DFT results

Experiment gives ZnSe (F-43m) a band gap of 2.8 eV (cubic). Within GW (G0W0@PBE), zinc-blende ZnSe is found to have a calculated VBM–CBM gap of 2.60 eV.

Within PBEsol, SrRuPt (Imma, #74) is found to have a calculated VBM–CBM gap of 0.00 eV.

ordered LiTa₀.₅Nb₀.₅O₃ (P4mm, #99) was studied in SevenNet-l3i5+D3(BJ) (machine-learned potential), where its Voigt–Reuss–Hill shear modulus equals 59.45 GPa, its Hill-averaged Young's modulus equals 154.8 GPa, its stiffness matrix element C11 equals 306.2 GPa, its stiffness matrix element C12 equals 44.92 GPa, its stiffness matrix element C13 equals 86.31 GPa and its stiffness matrix element C33 equals 160.4 GPa.

Within PET-MAD-S 1.6 (machine-learned potential), ordered Ge₀.₁₂₅Si₀.₈₇₅ (Pm, #6) (+1.2% uniaxial deformation along [001]) is found to have an atomic volume of 20.6 Å^3/atom.

CdZn₂Se₃ (P3m1, #156) (+0.5% uniaxial deformation along [112̄0]) was studied in PBE0@PBE, where its calculated minimum direct band gap equals 2.401 eV.

Within PET-MAD-S 1.6 (machine-learned potential), Mg3Al2O6 (R3m) (-1.6% biaxial strain in the (0001) plane) is found to have an atomic volume of 10.2 Å^3/atom.

aluminum diboride (P6/mmm, #191) was studied in vdW-DF-C09, where its atomic volume equals 8.6 Å^3/atom.

Within LDA, Nb₂CN (R3̄m, #166) (ε_biax = +2.4% in the (0001) plane) is found to have an atomic volume of 10.9 Å^3/atom.

Within PBE, W₂CuAl₅ (P4/mmm, #123) (ε_biax = -0.8% in the (110) plane) is found to have an atomic volume of 14.6 Å^3/atom.

As measured, SiNi3 (Pm-3m) has a density of 7.87 g/cm³ (cubic, calculated from X-ray lattice constants) and a = 3.497 Å (L1_2). Within PBEsol, SiNi3 (Pm-3m) is found to have a volumetric mass density of 8.179 g/cm³, a nearest-neighbor distance averaged over all atoms of 2.447 Å, a cell parameter a of 3.461 Å and a mean Si-site bond distance (CN = 12) of 2.447 Å.

A 2D form of W₃S₅Se (uniaxial ε = +0.75% along the shortest lattice translation) was studied in r2SCAN, where its calculated minimum direct band gap equals 1.838 eV.

Within PBEsol, palladium ditelluride (Pa3̄, #205) (at 4 GPa) (remark: without LO-TO splitting) is found to have a highest-frequency Γ mode without LO–TO splitting of 189 cm^-1.

Within GFN1-xTB (tight binding), MoSSe (P-6m2) (-0.8% uniaxial strain along [1-100]) (remark: doubtful: it relaxed to a cell whose proportions differ from the given one's by over 8%) is found to have a strain-induced change in total energy of 0.487 meV per atom and a uniaxial stress σ (positive in tension) of -1.042 GPa.

Within MACE-MPA-0 (machine-learned potential), TiVSi₄ (F222, #22) (at 6 GPa) is found to have an atomic volume of 12.8 Å^3/atom.

Within PET-OMat-S (machine-learned potential), Sn2PbSeTe2 (P3m1) is found to have an atomic volume of 32.1 Å^3/atom.

Within PBE+D2, RuCoPdNi (Pmmm, #47) is found to have an average DOS within approximately ±0.2 eV of the Fermi level of 1.248 states/eV per atom, a mean Fermi velocity ⟨v_F⟩ of 2.707 10⁵ m/s, a near-E_F spin polarization of -21.74 % and a maximum local spin moment of 1.939 μ_B.

Within PBE, LiAsCr₄O₈ (Imm2, #44) is found to have a net magnetization of 0.00 μB/atom.

Experimentally, MgO (Fm-3m) has a volume of 9.33 Å³/atom (298 K, diffraction). zinc-blende magnesium oxide was studied in LDA, where its atomic volume equals 11.7 Å^3/atom.

Within PBE, Li₂FeTe₂ (P4̄m2, #115) (spin-restricted) is found to have a cell parameter a of 4.269 Å, a cell parameter along the c axis of 6.469 Å, a volumetric mass density of 4.576 g/cm³ and a nearest-neighbor distance averaged over all atoms of 2.622 Å.

Within PBE, ordered Hf₀.₄Zr₀.₆O₂ (I4/mmm, #139) (ε_biax = +2.25% in the (001) plane) is found to have a cell parameter a of 3.687 Å, a cell parameter along the c axis of 25.32 Å, a volumetric mass density of 7.630 g/cm³, a nearest-neighbor distance averaged over all atoms of 2.233 Å, a shortest O–neighbor distance in the first coordination shell of 2.230 Å and a longest O bond length in the first coordination shell of 2.241 Å.

Within r²SCAN+SOC, scheelite-type silver pertechnetate (+3% [001] uniaxial strain, lateral dimensions fixed) is found to have a calculated minimum direct band gap of 1.915 eV.

Within r2SCAN, NiAg (Cmmm, #65) is found to have a mean Fermi velocity ⟨v_F⟩ of 4.024 10⁵ m/s and a maximum local spin moment of 0.501 μ_B.

Within HSEsol, PbGe₄Se₃Te₂ (R3m, #160) (ε_biax = +2.4% in the (0001) plane) is found to have a calculated minimum direct band gap of 0.962 eV.

Within rigid-ion Morse (force field), ordered Zn₂Ge₀.₅Si₀.₅O₄ (P3m1, #156) is found to have a lowest zone-center optical phonon frequency (negative if imaginary) of 48.55 cm^-1.